Simulation summary

[HSE06] ordered HgSnAs₀.₅Sb₁.₅ [Cm, monoclinic]: calculated band gap = 0.00 eV
[PBEsol+D3(BJ)] LiGaS₂ (lithium thiogallate) [I4̄2d, tetragonal]: calculated band gap = 2.97 eV; vs measured: LiGaS2 (orthorhombic Pna21): band gap = 4.15 eV (single crystal, optical absorption)